Experimentally, bulk SiC (3C, F-43m) has a band gap of 2.2 eV (bulk). Calculations on a (110) slab of beta-SiC (10.8 Å layer with hydrogen surface passivation) with HSE06@PBE yield a theoretical VBM–CBM gap of 2.76 eV. Experimentally, GeS (Pnma) has a band gap of 1.6 eV (nanostructure, 60 layers, absorption edge). Calculations on a two-dimensional structure of α-GeS (3 layers thick) with HSE03 yield a theoretical VBM–CBM gap of 1.79 eV. With HSE06, we obtain for LiBaBi (space group P-6m2) a theoretical VBM–CBM gap of 0.88 eV. Experimentally, TaTi3 (phase not stated) has a band gap of 0 eV (a metal, no gap). With PBE, we obtain for TaTi3 (space group Fm-3m) a theoretical VBM–CBM gap of 0.00 eV.